First-principles data

Formula, Space group, Case, Functional, Remark, Result, experimental value
α-PbO2-type SnO2, Pbcn, -, hybrid DFT (HSE06), -, lattice constant a 4.723 Å; lattice constant b 5.736 Å; lattice constant c 5.226 Å, "a = 4.714, b = 5.727, c = 5.214 Å (powder, X-ray diffraction, on the paper's own axes)"
Cs2K4IBr5, Cmmm, -, PET-OMat-S (machine-learned potential), -, volume 44.9 Å³ per atom, -
hexagonal iron (Fe), #191, "(10-10) surface plane, 7.8 Å slab", SCAN+rVV10, doubtful, work function 4.34 eV, Fe (Im-3m): work function = 4.5 eV (approximate value)
scheelite cerium niobate, -, "(0 0 1) surface plane, 11.2 Å slab", DFT (r2SCAN), doubtful: it includes the strain energy of another functional's geometry, surface energy 0.48 J/m², -
cubic PrFe4As12, #204, "point defect As_{Fe} (q = 0), 34-atom simulation cell, with respect to the elemental phases", DFT-PBEsol, -, formation energy 3.22 eV, -
monoclinic ordered Sr3Si0.75Ge0.25O, #6, -, DFT (r2SCAN), -, mean distance from Si to its 8 nearest neighbours 3.378 Å; mean distance from Ge to its 8 nearest neighbours 3.381 Å, -
Sc5Sn3, P63/mcm, "neutral Sn vacancy, 32-atom cell, Sn-rich", r²SCAN+SOC, -, formation energy 3.59 eV, -
Mg2Sn5, P4/mbm, -, DFT (r2SCAN), -, formation energy 0.01 eV per atom, -
tetragonal La2Pt4AlGe3, #115, -, DFT (r2SCAN), -, density of states within about 0.4 eV of the Fermi level 0.516 states/eV per atom, -
tetragonal Y4RuNi3, #123, -, N12, -, density of states within about 0.4 eV of the Fermi level 0.583 states/eV per atom, -
tetragonal Ba2Au4ZnGe3, #115, -, DFT (r2SCAN), -, density of states within about 0.4 eV of the Fermi level 0.410 states/eV per atom, -
NbSn2S6, -, isolated sheet, DFT-PBEsol, -, work function 5.66 eV, -
monoclinic ordered NaSn0.5Ge0.5F2Br, #6, -, DFT-PBEsol, doubtful, hole mass (harmonic mean over directions) 1.271 m_e, -
hexagonal SrRh2, #194, "(10-10) surface plane, 4.7 Å slab", DFT-PBEsol, -, density of states within about 0.2 eV of the Fermi level 1.239 states/eV per atom, -
orthorhombic Pd6AuZn2, #69, "(0 0 1) surface plane, 12.0 Å slab", HSEsol, doubtful: it includes the strain energy of another functional's geometry, surface energy 1.71 J/m², -
orthorhombic vanadia (V2O5), #43, "point defect Vac_{O} (q = 0) (site 3 of 3), supercell size: 28 atoms, chemical potential limit: O-rich", hybrid DFT (HSE06), doubtful: it relaxed to a cell whose proportions differ from the given one's by over 8%, formation energy 2.16 eV, -